Lattice constant a: calculated and measured

### L21 HfAu2In
| source | value | notes |
|---|---|---|
| lab | 6.514 Å | diffraction |
| PBEsol | 6.685 Å | calculated |
| r2SCAN | 6.735 Å | calculated |

### KZnP (P63/mmc)
| source | value | notes |
|---|---|---|
| lab | 4.09 Å | diffraction |
| PBE | 4.094 Å | calculated |
| r2SCAN | 4.06 Å | calculated |
| PBEsol | 4.042 Å | calculated |
| HSE06 | 4.091 Å | calculated |

### Hg2Cd (I4/mmm)
| source | value | notes |
|---|---|---|
| lab | 3.965 Å | C11b |
| lab | 3.966 Å | MoSi2 type |
| PBEsol | 3.932 Å | calculated |
| PBE | 3.137 Å | calculated |

### Na3YCl6 (R-3)
| source | value | notes |
|---|---|---|
| lab | 6.973 Å | diffraction structure refinement |
| r2SCAN | 6.966 Å | calculated |
| PBEsol | 7.013 Å | calculated |

### PtTe (R-3m)
| source | value | notes |
|---|---|---|
| lab | 3.953 Å | single crystal, 200 K, single-crystal X-ray diffraction |
| lab | 3.961 Å | ZrCl-type rhombohedral, 200 K, hexagonal setting, single crystal x-ray diffraction |
| lab | 3.963 Å | ZrCl type, monoclinic structure described in idealised rhombohedral symmetry, hexagonal axes |
| lab | 3.958 Å | 295 K, powder X-ray diffraction |
| r2SCAN | 3.974 Å | calculated |
| r²SCAN+D3(BJ) | 3.958 Å | calculated |
| PBEsol | 3.957 Å | calculated |
| PBE | 4.004 Å | calculated |
| PBE+D3 | 3.972 Å | calculated |
| RPBE | 4.041 Å | calculated |
| PBE0 | 3.986 Å | calculated |
| LDA | 3.935 Å | calculated |

### KTbS2 (R-3m)
| source | value | notes |
|---|---|---|
| lab | 4.052 Å | single crystal, single-crystal X-ray diffraction |
| lab | 4.051 Å | α-NaFeO2 type, X-ray diffraction |
| PBEsol | 4.014 Å | calculated |

### cubic CsSnI3 (Pm-3m)
| source | value | notes |
|---|---|---|
| lab | 6.219 Å | α, cubic perovskite, high-temperature phase, stable above 426 K |
| PBEsol | 6.158 Å | calculated |

### Heusler Pd2HfIn
| source | value | notes |
|---|---|---|
| lab | 6.53 Å | polycrystal, powder XRD |
| lab | 6.534 Å | polycrystal, powder X-ray diffraction |
| LDA | 6.444 Å | calculated |
| PBEsol | 6.501 Å | calculated |
| r2SCAN | 6.545 Å | calculated |
| B3LYP | 6.644 Å | calculated |
| BEEF-vdW | 6.629 Å | calculated |
| PBE0 | 6.552 Å | calculated |
| HSE06 | 6.552 Å | calculated |
| PBE | 6.595 Å | calculated |

### KLaS2 (R-3m)
| source | value | notes |
|---|---|---|
| lab | 4.265 Å | 300 K, diffraction |
| lab | 4.265 Å | X-ray diffraction |
| lab | 4.264 Å | α-NaFeO2 type, X-ray diffraction |
| r2SCAN | 4.291 Å | calculated |
| HSE06 | 4.282 Å | calculated |
| PBEsol | 4.242 Å | calculated |

### Re2N (P63/mmc)
| source | value | notes |
|---|---|---|
| lab | 2.83 Å | synchrotron powder X-ray diffraction |
| lab | 2.844 Å | - |
| PBEsol | 2.831 Å | calculated |
| PBE | 2.855 Å | calculated |
| r2SCAN | 2.838 Å | calculated |

### Cs2PdI6 (Fm-3m)
| source | value | notes |
|---|---|---|
| lab | 11.332 Å | single crystal, single-crystal X-ray diffraction |
| r2SCAN | 11.52 Å | calculated |
| PBEsol | 11.18 Å | calculated |

### CsAu (Pm-3m)
| source | value | notes |
|---|---|---|
| lab | 4.263 Å | X-ray diffraction |
| lab | 4.262 Å | diffraction |
| lab | 4.258 Å | 293 K, diffraction |
| PBEsol | 4.169 Å | calculated |
| LDA | 4.056 Å | calculated |